DFT results

crystal & space group & system & measured & functional & remark & result \\
\hline
GeSi$_5$N$_8$ & #82 & - & - & PBE+D3 & - & electron effective mass m* 0.80 m₀ \\
AsGa$_2$AlSb$_4$ & #115 & - & - & PET-OMAD-S (machine-learned potential) & without LO-TO splitting & ω$_{max}$(Γ) 322 cm^-1 \\
L10 FePt & P4/mmm & - & ordered moment 2.8 μB (for Fe, by neutron diffraction, on a bulk sample) & RPBE & - & DOS within ~0.2 eV of E$_F$ 0.693 states/eV per atom; average electron speed at the Fermi level 4.914 10⁵ m/s; spin polarisation in the vicinity of the Fermi level -45.34 %; highest spin moment of any atom 3.002 μB \\
Sc$_2$BaSnO$_6$ & #146 & - & - & r2SCAN & - & theoretical smallest direct gap 3.500 eV \\
In$_2$PAs & #122 & - & - & HSE06 & - & theoretical band gap 0.72 eV \\
In$_4$SeS$_3$ & #1 & -0.75% biaxial strain in the (001) plane & - & r2SCAN+D4 & - & directionally averaged hole effective mass (harmonic mean) 0.371 m₀ \\
NaCoMnF$_6$ & #102 & - & - & r2SCAN & - & net magnetic moment μ 0.78 Bohr magnetons per atom \\
GeBi$_2$Sb$_2$Te$_7$ & #164 & - & - & rev-vdW-DF2 & - & theoretical smallest direct gap 0.291 eV \\
MnFeCo & #156 & - & - & MEAM (force field) & - & shear modulus (VRH average) 55.69 GPa; Hill Young's modulus E$_H$ 151.1 GPa; elastic tensor component C$_{11}$ 264.7 GPa; elastic tensor component C$_{12}$ 132.8 GPa; elastic tensor component C$_{13}$ 122.3 GPa; elastic tensor component C$_{33}$ 293.5 GPa \\
CuAu-ordered Ga2PAs & P-4m2 & - & - & PBE & - & electron effective mass m* 0.05 m₀ \\
BaSrSb$_4$O$_{12}$ & #10 & +1.5% uniaxial strain along [100] & - & MACE-MPA-0 (machine-learned potential) & - & E$_{strained}$ − E$_{unstrained}$ 1.713 meV per atom; tension-positive uniaxial stress 2.352 GPa \\
HgZn5Se6 & Pm & - & - & PET-OMat-S (machine-learned potential) & - & ΔH$_f$ -0.61 eV/atom \\
FeN & #139 & - & - & PW91 & - & net magnetic moment μ 0.00 Bohr magnetons per atom \\
Cd$_3$S$_2$Se & #8 & - & - & r2SCAN & - & atomic volume 26.6 Å³ per atom \\
IrPt & #166 & - & - & SCAN & - & DOS within ~0.2 eV of E$_F$ 1.126 states/eV per atom; average electron speed at the Fermi level 5.517 10⁵ m/s \\
K$_2$SbNbO$_6$ & #25 & -1% biaxial strain in the (100) plane & - & RPBE & - & theoretical band gap 0.88 eV \\
Ru4HfZrSi4 & P4/mmm & - & - & PBEsol & - & ΔH$_f$ -0.79 eV/atom \\
Li$_4$MoCrO$_8$ & #38 & -2.4% uniaxial strain along [010] & - & PBEsol & - & directionally averaged hole effective mass (harmonic mean) 1.763 m₀; E$_{strained}$ − E$_{unstrained}$ 1.814 meV per atom; tension-positive uniaxial stress -1.905 GPa \\
MgCd$_2$Zn$_2$O$_5$ & #12 & - & - & PBE & doubtful: the gap is so narrow that the bands may be inverted & directionally averaged hole effective mass (harmonic mean) 1.132 m₀ \\
InGaO$_3$ & #148 & - & - & GLLB-SC & - & electron effective mass m* 0.25 m₀ \\
ScGe2InTe5 & P3m1 & - & - & PBE & doubtful & DOS within ~0.2 eV of E$_F$ 0.132 states/eV per atom \\
CoCuAl$_3$ & #107 & - & - & PBEsol & - & DOS within ~0.2 eV of E$_F$ 0.383 states/eV per atom \\
Li$_8$HfO$_6$ & #148 & +3% biaxial strain in the (0001) plane & - & MACE-MPA-0+D3(BJ) (machine-learned potential) & - & atomic volume 9.1 Å³ per atom \\
As2CdPt & R3m & - & - & PW91 & - & atomic volume 25.4 Å³ per atom \\
AgCs2F6Ga & Fm-3m & - & - & PBE & - & atomic volume 18.2 Å³ per atom \\
Co$_3$ZnSi$_5$ & #156 & +3.6% biaxial strain in the (0001) plane & - & PET-OMAD-S (machine-learned potential) & - & E$_{strained}$ − E$_{unstrained}$ 27.35 meV per atom; mean biaxial stress (tension positive) 9.222 GPa \\
rutile SnO$_2$ & - & - & shear modulus 98 GPa (polycrystal, ultrasonic), Young's modulus 263 GPa (298 K), C11 262 GPa (single crystal, ultrasonic pulse superposition), C12 177.2 GPa (single crystal), C13 155.5 GPa (cassiterite (rutile structure), 298 K) & r2SCAN & - & shear modulus (VRH average) 99.60 GPa; Hill Young's modulus E$_H$ 258.8 GPa; elastic tensor component C$_{11}$ 261.7 GPa; elastic tensor component C$_{12}$ 181.5 GPa; elastic tensor component C$_{13}$ 159.3 GPa \\
HfZrO$_4$ & #59 & +1% biaxial strain in the (001) plane & - & PBEsol & without LO-TO splitting & ω$_{max}$(Γ) 648 cm^-1 \\
Ca$_2$NiF$_6$ & #64 & - & - & PBE+U & - & net magnetic moment μ 0.22 Bohr magnetons per atom \\
TaWN2 & P3m1 & +0.8% biaxial strain in the (0001) plane & - & PBEsol & - & theoretical band gap 0.00 eV \\
ZrSiS & P4/nmm & - & density 4.96 g/cm³ (tetragonal, calculated from X-ray cell), a = 3.55, c = 8.07 Å (diffraction) & PBE+D3(BJ) & - & mass density 5.059 g/cc; mean nearest-neighbour distance 2.587 Å; length of lattice vector a 3.521 Å; cell length c 8.017 Å; mean S-site bond distance (CN = 4) 2.635 Å \\
Li$_2$PdBr$_4$ & #123 & - & - & LDA & - & directionally averaged hole effective mass (harmonic mean) 1.250 m₀ \\